DFT results

At the HSE06 hybrid DFT level, C14H10BrN3 in Cc, monoclinic shows a computed minimum direct band gap of 2.55 eV and a computed energy gap including spin-orbit interaction of 2.55 eV. At the HSE06 hybrid DFT level, Ac2BiHO in I-4m2, tetragonal shows a computed minimum direct band gap of 0.18 eV and a computed energy gap including spin-orbit interaction of 0.00 eV. At the HSE06 hybrid DFT level, Cu2MnO4 in I41/amd, tetragonal shows a computed minimum direct band gap of 1.50 eV. According to HSE06 hybrid DFT, Sr2NiRuO6 in I4/m, tetragonal has a computed minimum direct band gap of 0.62 eV. At the GW (G₀W₀@r2SCAN) level, SrMg(CO3)2 in R-3 shows a computed minimum direct band gap of 9.24 eV, a Z_VBM of 0.81, a quasiparticle renormalization factor Z at the CBM of 0.84, a computed energy gap including spin-orbit interaction of 9.02 eV and a computed smallest same-k valence-to-conduction gap with SOC of 9.24 eV. At the HSE06 hybrid DFT level, C18H16FNO2 in P21, monoclinic shows a computed minimum direct band gap of 3.86 eV and a computed energy gap including spin-orbit interaction of 3.86 eV. According to HSE06 hybrid DFT, Na2Cu(NO3)4 in P21/c, monoclinic has a computed minimum direct band gap of 4.49 eV. At the HSE06 hybrid DFT level, Ba2GdAmO6 in Fm-3m shows a computed minimum direct band gap of 3.38 eV. At the r2SCAN+rVV10 level, SrAl2Te4 in I4/m shows a computed minimum direct band gap of 2.42 eV and a computed energy gap including spin-orbit interaction of 1.79 eV. According to HSE06 hybrid DFT, Pr6N3S4Cl in Pnma (remark: 4f levels left out) has a computed minimum direct band gap of 1.95 eV. At the HSE06 hybrid DFT level, MnIn3Cl5 in I4/mcm, tetragonal shows a computed minimum direct band gap of 2.51 eV. According to HSE06 hybrid DFT, cubic double perovskite Ba2HoTaO6 (remark: 4f levels left out) has a computed minimum direct band gap of 4.98 eV, a computed energy gap including spin-orbit interaction of 4.87 eV and a computed smallest same-k valence-to-conduction gap with SOC of 4.87 eV. At the HSE06 hybrid DFT level, Y4C2PH in Cmcm shows a computed minimum direct band gap of 0.25 eV, a computed energy gap including spin-orbit interaction of 0.25 eV and a computed smallest same-k valence-to-conduction gap with SOC of 0.25 eV. At the HSE06 hybrid DFT level, Y6RhBr10 in P-1, triclinic shows a computed minimum direct band gap of 0.58 eV. At the HSE06 hybrid DFT level, PbAtBr2 in C2/m, monoclinic shows a computed minimum direct band gap of 2.17 eV, a computed energy gap including spin-orbit interaction of 1.55 eV and a computed smallest same-k valence-to-conduction gap with SOC of 1.59 eV. According to HSE06 hybrid DFT, BaGaH4I in C2/m has a computed minimum direct band gap of 4.18 eV, a computed energy gap including spin-orbit interaction of 3.90 eV and a computed smallest same-k valence-to-conduction gap with SOC of 4.02 eV. At the HSE06 hybrid DFT level, Mg2VBr6 in C2/m shows a computed minimum direct band gap of 4.38 eV. According to HSE06 hybrid DFT, Ga4VO8 in C2/m has a computed minimum direct band gap of 3.19 eV. At the HSE06 hybrid DFT level, LiYbS2 in R-3m, rhombohedral shows a computed minimum direct band gap of 2.41 eV. According to r2SCAN+rVV10, Ta2OCl8 in C2/m, monoclinic has a computed minimum direct band gap of 3.33 eV and a computed energy gap including spin-orbit interaction of 3.16 eV. At the HSE06 hybrid DFT level, Tl3Er3PaS8 in R-3m (remark: 4f levels left out) shows a computed minimum direct band gap of 1.84 eV. At the HSE06 hybrid DFT level, Cs3Pa2Se5F2 in I4/mmm shows a computed minimum direct band gap of 1.50 eV. According to HSE06 hybrid DFT, Rb2ScPuSe4 in P2/m, monoclinic has a computed minimum direct band gap of 1.74 eV. At the HSE06 hybrid DFT level, BaMgCrF7 in P21/c, monoclinic shows a computed minimum direct band gap of 5.88 eV. According to HSE06 hybrid DFT, ZnSbF5 in Cc, monoclinic has a computed minimum direct band gap of 5.46 eV, a computed energy gap including spin-orbit interaction of 5.35 eV and a computed smallest same-k valence-to-conduction gap with SOC of 5.44 eV. According to HSE06 hybrid DFT, HgCrSeO6 in C2 has a computed minimum direct band gap of 2.39 eV and a computed energy gap including spin-orbit interaction of 2.38 eV. According to HSE06 hybrid DFT, Zn2Te3O7(TeO3) in Pnma has a computed minimum direct band gap of 3.96 eV, a computed energy gap including spin-orbit interaction of 3.90 eV and a computed smallest same-k valence-to-conduction gap with SOC of 3.90 eV. At the HSE06 hybrid DFT level, C12H7Cl4NO2S in P-1, triclinic shows a computed minimum direct band gap of 4.04 eV and a computed energy gap including spin-orbit interaction of 4.00 eV. According to HSE06 hybrid DFT, KLaS2 in R-3m, rhombohedral has a computed minimum direct band gap of 3.78 eV and a computed energy gap including spin-orbit interaction of 3.44 eV. When KLaS2 (R-3m) is measured, the band gap is 3.82 eV (doped, band edge in photoluminescence excitation). According to HSE06 hybrid DFT, BaBi2F12 in P1, triclinic has a computed minimum direct band gap of 4.68 eV, a computed energy gap including spin-orbit interaction of 4.66 eV and a computed smallest same-k valence-to-conduction gap with SOC of 4.72 eV. At the r2SCAN meta-GGA level, Bi4B6O15 in C2/c, monoclinic shows a computed minimum direct band gap of 3.90 eV and a computed energy gap including spin-orbit interaction of 3.28 eV. At the HSE06 hybrid DFT level, Mn5Cr(PO4)6 in P1, triclinic shows a computed minimum direct band gap of 2.09 eV.